Compound; Space group; System; Functional; Result; experiment
Ge7Si9; P3m1; -; r²SCAN; "length of lattice vector a 3.898 Å; unit-cell parameter c 25.78 Å"; -
Ba2SrSi6; P-1; -; r²SCAN; "length of lattice vector a 4.038 Å; cell parameter along the b axis 5.309 Å; unit-cell parameter c 10.64 Å"; -
Föppl-structure dilithium peroxide; -; -; GGA-PBE; "length of lattice vector a 3.159 Å; unit-cell parameter c 7.679 Å; crystal density 2.296 g cm⁻³; mean distance to the closest neighbouring atom 1.808 Å; ⟨d_NN⟩ for O 1.549 Å"; a = 3.164, c = 7.724 Å (diffraction), density 2.31 g/cm³ (hexagonal, 298 K)
Fe2CoNi; Pmm2; Al-for-Ni substitution (Al_Ni) (next to 3 Co, 8 Fe and 1 Ni), 1 in 6; GGA-PBEsol; "length of lattice vector a 3.526 Å; cell parameter along the b axis 4.942 Å; unit-cell parameter c 7.445 Å; mean distance between the dopant and its 12 nearest neighbours 2.513 Å; atomic volume change ΔΩ/Ω_0 0.309 %"; -